With HISS, we obtain for LaLuV$_2$O$_8$ (space group I-4m2, no. 119) a computed band gap of 5.38 eV.
Calculations on Ni$_3$In (space group P6$_3$/mmc, no. 194) with r²SCAN+rVV10 yield a computed band gap of 0.00 eV. Experiment gives Ni3In (P63/mmc) a band gap of 0 eV (a metal, no gap).
Calculations on SrCaF$_2$Br$_2$ (space group P-1, no. 2) with LDA yield a computed band gap of 4.34 eV.
Calculations on MgCdZnS3 (space group R3m) (+2% uniaxial strain along [11-20]) with optB88-vdW yield a computed band gap of 1.60 eV.
Calculations on HfSi$_2$GeO$_8$ (space group Cmm2, no. 35) (at 1.5 GPa) with HSE06 yield a computed band gap of 4.69 eV.
With r²SCAN+rVV10, we obtain for Co$_2$Si (space group Fm-3m, no. 225) ((001) in-plane biaxial strain of +2%, no out-of-plane cell relaxation) a computed band gap of 0.00 eV. Experiment gives unstrained Co2Si (Pnma) a band gap of 0 eV (metallic, no gap).
Calculations on Ni$_2$Te (space group Cmcm, no. 63) (biaxial ε$_∥$ = +1%, (010) plane) with HSE12 yield a computed band gap of 0.00 eV.
With WC, we obtain for Cu$_2$Si (space group Fm-3m, no. 225) (cell parameters taken from Cu$_2$Ge) a computed band gap of 0.00 eV.
With DD-r²SCANH, we obtain for Al$_2$GaSb$_3$ (space group R3, no. 146) a computed band gap of 1.16 eV.
Calculations on Fr6Se2IBr (space group P-6m2) (+2% biaxial strain in the (0001) plane) with HSE06 yield a computed band gap of 1.94 eV.
With r²SCANh, we obtain for ScAuSe$_2$ (space group R-3m, no. 166) a computed band gap of 1.70 eV.
With r²SCANh, we obtain for LaInO$_3$ (space group Imma, no. 74) a computed band gap of 4.18 eV.